Calculated properties

- Rb2CdAu4Te4 in C222: r²SCAN+rVV10 magnetic moment 0.0 μB/atom
- EuNi2As2 in I4/mmm: r2SCAN volume 17 A^3/atom
- Ti6PdSb2 in P-62m: r2SCAN calculated density 6.52 g/cm^3, ΔE vs. competing phases 41 meV/atom, crystal binding energy relative to isolated atoms 4.62 eV atom⁻¹, electronic density of states at the Fermi level N(EF) 0.78 per eV per atom
- Hg3Te2I2 in Pmmn, non-spin-polarized: r²SCAN+rVV10 volume 36 A^3/atom; vs experimental value: Hg3Te2I2 (C2/c): volume 34.77 Å³/atom (diffraction)
- NaBiTe2 in R-3m: r²SCAN+rVV10 E_f -0.6 eV atom⁻¹
- Tl3CdSbO5 in P-1: r²SCAN+rVV10 volume 18 A^3/atom
- KMg2AlTe4 in I-42m: r²SCAN+rVV10 E_f -0.9 eV atom⁻¹
- α-VO(SO4): r²SCAN+U+rVV10 fit to orders, mean field mean-field Curie temperature from energy mapping 8 K